First-principles data

According to rev-vdW-DF2, COS adsorbed on Ru(0001), with a full layer of H in fcc hollows (coverage 0.99 per nm², intact) (remark: not checked against measurements; partly dissociated, with a bond stretched by over 18%; at best metastable, as a reacted form is lower in r2SCAN+rVV10) has an adsorption energy E_ads (negative = exothermic) of -0.22 eV.

According to HSE06 on r2SCAN geometries, an In atom (bonded to 6 O at 2.11 to 2.32 Å) in amorphous InGaZnO4 (defect-free, quenched sample 3) (remark: such values missed their lab check, which had only other elements; a learned potential made the glass) has an indium-115 quadrupolar coupling C_Q of -188 MHz.

At the r2SCAN+rVV10 level, a gain peak (mostly the N-C stretch of CH3 bonded to N) in the infrared difference spectrum (after less before, reacting groups only, field normal to the surface, 20 cm-1 line width) of the step O-H* + Hf(NEtMe)4 → O-Hf(NEtMe)3* + HNEtMe on amorphous SiO2 with 4.1 OH per nm² (1.5 nm² cell) (remark: such values missed their lab check in r2SCAN+rVV10; one small patch, and a learned potential made the glass; the product may have lower forms) shows a harmonic vibrational wavenumber ν̃ of 1177 cm-1.

At the rev-vdW-DF2 level, rock-salt HfN (Fm-3m) shows a volume per atom of 11.6 Å³ per atom. In the lab, it shows a volume of 11.53 Å³/atom (diffraction).

According to HSE06-D3(BJ)//r2SCAN+rVV10, the reaction Mo(C6H6)2 → Mo(C6H6)* + C6H6 at a full inhibitor layer of acetic acid (bound by AcOH + OH* → C2H3O2* + H2O; 5.4 per nm²) on amorphous Al2O3 with 7.2 OH per nm² (1.11 nm² cell) (remark: not checked against measurements; a structure isn't fully relaxed; one patch of a glass that a learned potential made; the reference layer relaxed to a lower form; the separated products may be too high; the slab has a lower form) has an energy of the separated products relative to the separated reactants of 3.50 eV.

At the RPBE on r2SCAN geometries level, Ag-site Se at the energy barrier top for 1/6[11-2] shear on (111) in silver (Fm-3m) (remark: not checked against measurements) shows an E_seg at the site nearest the fault plane, negative for binding of -0.067 eV.

According to harmonic transition-state theory on rev-vdW-DF2, the reaction SiBr* → Br* + Si* on Mo(110) precovered with 14.3 Si per nm² (1.12 nm² cell) (remark: this method missed its lab check on clean surfaces' barriers; the surface itself rearranges; the layer rearranges into a higher form than its reference, and a lower one may exist; a lower path, on which other bonds change too, may exist) has a log10(k_rev/s⁻¹) at 300 °C, per site at unit coverages of 5.2.

According to r2SCAN+rVV10, the etch step (*O)(*Si)(*SiH)SiH + H(g) → (*O)(*Si)SiH2 + *SiH• (H• breaking the Si-Si dimer bond; O inserted in one of its back bonds) on Si(100)-(2×1) slab fully H-capped at the dimers, one H per dimer atom (simulation cell with a 1.18 nm² cross-section parallel to the surface) has a d(Si–H) of the new bond in the product of 1.49 Å.